Calculated properties

Bi2Te2S (C2/m, No. 12) by HSE06+D3(BJ) -> volume 29.5 Å³/atom; vs expt.: Bi2Te2S (R-3m): volume 32.48 Å³/atom (diffraction)
Ga4Fe4N (I4/mmm, No. 139) by DFT (r2SCAN) -> net magnetic moment 0.65 μB/atom
(1 0 0) NbVO5 surface (P4/nmm, No. 129), 6.8 Å slab by optPBE-vdW -> computed smallest direct gap 2.995 eV
MgIrZn2O6 (R3, No. 146), neutral hydrogen interstitial, 40-atom host supercell by r2SCAN+rVV10+SOC -> density of states within about 0.4 eV of the Fermi level 0.421 states/eV per atom
YIrSi (Pnma), neutral Si vacancy, 24-atom cell by r2SCAN+D3(BJ)+SOC -> density of states within about 0.4 eV of the Fermi level 0.452 states/eV per atom
Ca3Sn (P63/mmc, No. 194), neutral tin interstitial, 24-atom host supercell by DFT (r2SCAN) -> largest shift of a host atom 1.058 Å
CuZn2Al (Pmmn) by vdW-DF3-opt1 -> density of states within about 0.2 eV of the Fermi level 0.221 states/eV per atom
FrAuSe (Cmcm), (100) surface, 7.3 Å film by DFT (r2SCAN) -> surface energy 0.16 J/m2
La2Zr2O7 (Fd-3m), P substituting for O (next to 4 La), 1 in 28 by optB88-vdW -> net spin moment of the cell 1 μB, largest spin moment on one atom 0.535 μB
Mg2TiAu3 (P4/mmm), (110) surface, 8.9 Å film by hybrid DFT (HSE06) (remark: doubtful) -> spin polarisation near the Fermi level 5.93 %
Hf8Al (I4/mmm) by optB88-vdW -> density of states within about 0.2 eV of the Fermi level 0.982 states/eV per atom
WRu2Zn (Fm-3m), (110) surface, 8.6 Å film by vdW-DF3-opt1 (remark: doubtful: it includes the strain energy of another functional's geometry) -> surface energy 2.78 J/m2
TiV (P4/nmm, No. 129) by MEAM (force field) -> bulk modulus 135 GPa
MgAuCu2 (P4/mmm, No. 123), neutral antisite magnesium on the gold sublattice, 32-atom host supercell by HISS -> density of states within about 0.4 eV of the Fermi level 0.237 states/eV per atom
LaZrSbO6 (P312), (11-20) surface, 10.8 Å film by MACE-MPA-0 (machine-learned potential) -> surface energy 1.04 J/m2
FrAgSnCl4F2 (C2, No. 5) by DFT (r2SCAN) -> formation energy -1.74 eV/atom